Computed values

compound  space group  lab value  method  result
8H hexagonal perovskite Ta₃Ba₄LiO₁₂  -  -  PBEsol  formation energy -3.06 eV per atom
rock-salt CsH  Fm-3m  formation enthalpy -54.21 kJ/mol (fcc)  r2SCAN  formation energy -0.26 eV per atom
BaZnOS  Cmcm  volume 19.47 Å³/atom (240 K, diffraction)  SCAN  volume 19.4 Å³ per atom
alpha-molybdenum disilicide  -  volume 13.42 Å³/atom (diffraction)  r2SCAN  volume 13.4 Å³ per atom
BiPbO₂Cl  Cmcm  a = 5.627, b = 12.425, c = 5.575 Å (diffraction, on the paper's own axes)  PBEsol  lattice constant a 5.614 Å; lattice constant b 12.264 Å; lattice constant c 5.567 Å
inverse spinel magnesium indium sulfide  Imma  -  BLYP  lattice constant a 7.840 Å; lattice constant b 7.789 Å; lattice constant c 10.993 Å
CoSc₂  I4/mcm  formation enthalpy -80.2 kJ/mol (give or take 0.02, by direct synthesis calorimetry)  optB88-vdW  formation energy -0.31 eV per atom
VMgLiO₄  Cmcm  volume 10.80 Å³/atom (293 K, diffraction)  PBEsol  volume 10.7 Å³ per atom